Simulation summary

Ti₅Sb₃ [P6₃/mcm]; r²SCAN; shear modulus: 26 GPa; Young's modulus: 72 GPa
BeFe₂Ti₃ [P4/mmm]; r²SCAN; shear modulus: 109 GPa; Young's modulus: 271 GPa
ZrGeO₃ [R-3]; r2SCAN+U+rVV10; shear modulus: 25 GPa; Young's modulus: 63 GPa
Ra2Ge [Fm-3m]; r²SCAN; shear modulus: 11 GPa; Young's modulus: 28 GPa
Ni₈Ta₅ [R-3m]; r²SCAN; shear modulus: 66 GPa; Young's modulus: 181 GPa
Pd₂Zr [I4/mmm]; r²SCAN; shear modulus: 31 GPa; Young's modulus: 87 GPa
Cr₃Sr₂As₂O₂ [I4/mmm]; r²SCAN; shear modulus: 55 GPa; Young's modulus: 133 GPa
SnHgAs₂ [P-4m2]; r2SCAN+rVV10; shear modulus: 22 GPa; Young's modulus: 60 GPa
VBa₂S₄ [P2₁/m]; r²SCAN; shear modulus: 15 GPa; Young's modulus: 39 GPa
Ni₂Si₃ [P6₃/mmc]; r²SCAN; shear modulus: 72 GPa; Young's modulus: 189 GPa
Ni₂NdSi₂ [I4/mmm]; r²SCAN; shear modulus: 75 GPa; Young's modulus: 191 GPa
LiMnI4 [P21/c]; r2SCAN+rVV10; shear modulus: 10 GPa; Young's modulus: 26 GPa
BiZr₃ [I-4]; r²SCAN; shear modulus: 44 GPa; Young's modulus: 115 GPa
Zn₃Tb₂Ca [P4/mmm]; r2SCAN+rVV10; shear modulus: 32 GPa; Young's modulus: 80 GPa
Ta5GaB2 [I4/mcm]; r²SCAN; shear modulus: 156 GPa; Young's modulus: 384 GPa
Gd₂VO₈As [I-4m2]; r²SCAN; shear modulus: 51 GPa; Young's modulus: 136 GPa
Zr5AlSb3 [P63/mcm]; r²SCAN; shear modulus: 71 GPa; Young's modulus: 178 GPa
Ga₅PtTm [P4/mmm]; r²SCAN; shear modulus: 42 GPa; Young's modulus: 110 GPa
antiperovskite ZnNi₃C; r²SCAN; shear modulus: 62 GPa; Young's modulus: 169 GPa
Hf₄Ca₂₃GeO₃₂ [Cm]; r²SCAN; shear modulus: 69 GPa; Young's modulus: 169 GPa
RhBe₇Cd₁₆O₂₄ [P1]; r²SCAN; shear modulus: 36 GPa; Young's modulus: 99 GPa
OsV₆Si [Pm-3]; r²SCAN; shear modulus: 105 GPa; Young's modulus: 273 GPa
InNi₃ [P6₃/mmc]; r²SCAN; shear modulus: 65 GPa; Young's modulus: 173 GPa
HgTeO₃ [P-1]; r²SCAN; shear modulus: 17 GPa; Young's modulus: 42 GPa
In₂ZnAg₂S₅ [I-42d]; r²SCAN; shear modulus: 18 GPa; Young's modulus: 49 GPa
FePrSi [P4/nmm]; r²SCAN; shear modulus: 36 GPa; Young's modulus: 94 GPa
ZnNiY₂ [P2₁/m]; r²SCAN; shear modulus: 18 GPa; Young's modulus: 50 GPa
pyrochlore Ru₂In₂O₇; r²SCAN; shear modulus: 91 GPa; Young's modulus: 239 GPa
YbNi4P2 [P42/mnm]; r²SCAN; shear modulus: 83 GPa; Young's modulus: 215 GPa
HgCu₇Sr₈F₃₂ [Immm]; r2SCAN+U; shear modulus: 25 GPa; Young's modulus: 67 GPa
Sr₂MgP₂O₈ [P2₁/c]; r²SCAN; shear modulus: 39 GPa; Young's modulus: 101 GPa
tetragonal HfO₂; r2SCAN+rVV10; shear modulus: 74 GPa; Young's modulus: 199 GPa; vs experimental value: HfO2 (P21/c): shear modulus 109.2 GPa (powder, sonic resonance at room temperature); HfO2 (monoclinic, P21/c): Young's modulus 246 GPa (ceramic, 298 K)